With r2SCAN+D3(BJ), we obtain for InS (indium monosulfide) [P-6m2, No. 187] a lattice parameter a of 3.872 Å, a c lattice constant of 16.27 Å, a calculated density of 4.620 g/cm³, an average nearest-neighbor distance of 2.521 Å and a minimum In–neighbor distance d_min of 2.520 Å. Experiment gives InS (orthorhombic, Pnnm) a density of 5.2 g/cm³ (298 K). Calculations on HfV2Si2 [Pbcm, No. 57] with GGA-PBE yield a lattice parameter a of 7.646 Å, a lattice parameter b of 7.666 Å and a c lattice constant of 5.106 Å. Calculations on ZnAuAlO4 [R3m, No. 160] (under 4 GPa) with GGA-PBEsol yield a lattice parameter a of 3.299 Å, a c lattice constant of 24.74 Å, a calculated density of 7.550 g/cm³, an average nearest-neighbor distance of 1.940 Å, a minimum first-shell coordination distance d_min of O of 1.864 Å and a first-shell O bond distance (max.) of 2.130 Å. With r2SCAN meta-GGA, we obtain for Co3Au3Sn2 [R-3m, No. 166] a lattice parameter a of 4.209 Å, a c lattice constant of 26.40 Å, a calculated density of 12.36 g/cm³ and an average nearest-neighbor distance of 2.623 Å. With GGA-PBE, we obtain for Tl3ClBr2 [P-6m2, No. 187] ((0001)-plane biaxial strain: +1.2%) a lattice parameter a of 4.641 Å, a c lattice constant of 12.15 Å, a calculated density of 5.923 g/cm³, an average nearest-neighbor distance of 3.342 Å, a minimum first-shell coordination distance d_min of Cl of 3.294 Å and a first-shell Cl bond distance (max.) of 3.294 Å. Calculations on GeSn2 [P-3m1, No. 164] with GGA-PBE yield a lattice parameter a of 4.491 Å, a c lattice constant of 11.04 Å, a calculated density of 5.342 g/cm³, an average nearest-neighbor distance of 2.698 Å, a minimum first-shell coordination distance d_min of Ge of 2.683 Å and a first-shell Ge bond distance (max.) of 2.729 Å. With GGA-PBEsol, we obtain for YInO2Se [P2/m, No. 10] (under 10 GPa) a lattice parameter a of 4.397 Å, a lattice parameter b of 3.353 Å, a c lattice constant of 5.894 Å, a calculated density of 6.291 g/cm³, an average nearest-neighbor distance of 2.241 Å and an Y-site bond length averaged over the 2 nearest neighbours of 2.103 Å. Calculations on Pb3ZrPtS7 [I4mm] with GGA-PBEsol yield a lattice parameter a of 4.680 Å, a c lattice constant of 25.58 Å, a calculated density of 6.712 g/cm³ and an average nearest-neighbor distance of 2.495 Å. With GGA-PBE, we obtain for high-temperature clinoenstatite (MgSiO3) [C2/c] (+1% biaxial strain in the (010) plane) a lattice parameter a of 9.607 Å, a lattice parameter b of 8.877 Å, a c lattice constant of 5.107 Å, a calculated density of 3.143 g/cm³, an average nearest-neighbor distance of 1.719 Å and a minimum first-shell coordination distance d_min of O of 1.608 Å. Experiment gives unstrained MgSiO3 (enstatite, Pbca) a density of 3.194 g/cm³ (at STP). Calculations on Ba4CoTaO8 [Cmmm, No. 65] with PBE+U yield a lattice parameter a of 5.869 Å, a lattice parameter b of 13.16 Å and a c lattice constant of 5.853 Å. With r2SCAN meta-GGA, we obtain for Cs2LiVS4 [Fddd] a lattice parameter a of 5.878 Å, a lattice parameter b of 13.84 Å, a c lattice constant of 24.58 Å, a calculated density of 3.002 g/cm³ and an average nearest-neighbor distance of 2.539 Å. Measurements on it find a = 5.832, b = 13.61, c = 24.177 Å (diffraction, on the paper's own axes). With GGA-PBEsol, we obtain for In2GaAlO6 [R3] (at 8 GPa) a lattice parameter a of 5.121 Å, a c lattice constant of 13.82 Å, a calculated density of 6.703 g/cm³, an average nearest-neighbor distance of 1.938 Å, a minimum first-shell coordination distance d_min of In of 2.077 Å and a first-shell In bond distance (max.) of 2.268 Å. With GGA-PBEsol, we obtain for NbZr2O6 [I4/mmm, No. 139] ((110)-plane biaxial strain: +1.2%) a lattice parameter a of 3.574 Å, a c lattice constant of 15.18 Å, a calculated density of 6.362 g/cm³, an average nearest-neighbor distance of 2.181 Å, a minimum first-shell coordination distance d_min of Zr of 2.198 Å and a first-shell Zr bond distance (max.) of 2.203 Å. With PBE+U, we obtain for KFeHf2F11 [Cm, No. 8] a lattice parameter a of 9.412 Å, a lattice parameter b of 7.132 Å, a c lattice constant of 7.733 Å and a β angle of the conventional unit cell of 115.1 °. With GGA-PBE, we obtain for Li2InFeO4 [F222, No. 22] a lattice parameter a of 5.989 Å, a lattice parameter b of 5.991 Å, a c lattice constant of 9.236 Å, a calculated density of 4.982 g/cm³ and an average nearest-neighbor distance of 2.086 Å. With GGA-PBE, we obtain for ordered Sc0.5In0.5N [R-3m, No. 166] (uniaxially strained by +4.5% along [1-100]) a lattice parameter a of 3.388 Å, a c lattice constant of 15.66 Å, a calculated density of 6.186 g/cm³, an average nearest-neighbor distance of 2.274 Å, a minimum first-shell coordination distance d_min of N of 2.257 Å and a first-shell N bond distance (max.) of 2.459 Å. Calculations on KCd13 [Fm-3c, No. 226] with GGA-PBEsol yield a lattice parameter a of 13.71 Å, a calculated density of 7.736 g/cm³ and an average nearest-neighbor distance of 2.936 Å. In experiments on it, a = 13.79 Å. Calculations on Fe4IrPb7 [Cm, No. 8] with GGA-PBE yield a lattice parameter a of 11.39 Å, a lattice parameter b of 8.634 Å, a c lattice constant of 7.122 Å and a β angle of the conventional unit cell of 128.4 °. With GGA-PBE, we obtain for In2Si2O7 (indium disilicate) [C2/m, No. 12] a lattice parameter a of 6.720 Å, a lattice parameter b of 8.746 Å, a c lattice constant of 4.763 Å, a calculated density of 4.843 g/cm³, an average nearest-neighbor distance of 1.732 Å and a β angle of the conventional unit cell of 103.0 °. In experiments on it, a = 6.626, b = 8.604, c = 4.707 Å (single crystal, 300 K, single-crystal X-ray diffraction, on the paper's own axes) and the density is 5.112 g/cm³. With GGA-PBEsol, we obtain for WMoGe2Si2 [P4/mmm] a lattice parameter a of 3.249 Å, a c lattice constant of 8.012 Å, a calculated density of 9.448 g/cm³ and an average nearest-neighbor distance of 2.625 Å. Calculations on cooperite (platinum(II) sulfide) with GGA-PBEsol yield a lattice parameter a of 3.474 Å, a c lattice constant of 6.068 Å, a calculated density of 10.30 g/cm³, an average nearest-neighbor distance of 2.306 Å, a minimum first-shell coordination distance d_min of Pt of 2.306 Å and a first-shell Pt bond distance (max.) of 2.306 Å. Experiment gives it a = 3.477 Å (tetragonal) and a density of 10.254 g/cm³ (cooperite, 298 K, X-ray diffraction). Calculations on TaNbC [P3m1] (P3m1 order with 50% unlike pairs) with GGA-PBE yield a lattice parameter a of 3.127 Å, a c lattice constant of 24.88 Å, a calculated density of 11.27 g/cm³ and an average nearest-neighbor distance of 2.195 Å. With PBE+D3(BJ), we obtain for Sb2Se2Te [R-3m] (+2% biaxial strain in the (0001) plane) a lattice parameter a of 4.191 Å, a c lattice constant of 27.95 Å, a calculated density of 6.200 g/cm³, an average nearest-neighbor distance of 2.899 Å, a minimum first-shell coordination distance d_min of Te of 3.148 Å and a first-shell Te bond distance (max.) of 3.148 Å. As measured, unstrained Sb2Se2Te (tetradymite type, R-3m) has a = 4.105 Å. Calculations on β-germanium nitride (uniaxially strained by -1% along [0001]) with GGA-PBE yield a lattice parameter a of 8.138 Å, a c lattice constant of 3.080 Å, a calculated density of 5.149 g/cm³, an average nearest-neighbor distance of 1.847 Å, a minimum first-shell coordination distance d_min of N of 1.847 Å and a first-shell N bond distance (max.) of 1.863 Å. Measurements on unstrained Ge3N4 (hexagonal) find a density of 5.25 g/cm³ (powder, 298 K). Measurements on unstrained Ge3N4 (β, P63/m) find a = 8.038, c = 3.074 Å.